First-principles data

Sr2ZrSnO6 (space group Pm) by r²SCAN+rVV10 → atomic volume 18.2 A^3/atom
O₄SiTi (space group Cmmm) by revTPSS → ΔEf -2.81 eV atom⁻¹
Sc2Si4O11 (space group P-1), on the lattice of Al2Si4O11 by evGW0@r²SCAN → calculated Eg 7.80 eV
Ti2ZnGe (space group P4/mmm) by DFT-r2SCAN → density of electronic states g(E) within roughly 0.2 eV on either side of the Fermi level 0.615 states/eV per atom, avg. Fermi velocity vF 4.215 10⁵ m/s
HgZnSe2 (space group P-4m2) by TASK → reciprocal of the direction-averaged inverse hole effective mass 0.212 m0
TiNb2Fe2Pd (space group I4mm) by HSEsol → density of electronic states g(E) within roughly 0.4 eV on either side of the Fermi level 0.481 states/eV per atom
MgS (space group P6₃mc) by DFT (LDA) → atomic volume 22.4 A^3/atom [experiment: MgS (Fm-3m): volume = 17.61 Å³/atom (diffraction)]
Hg4S2SeTe (space group I-42m) by DFT-PBEsol → bulk modulus B0 52 GPa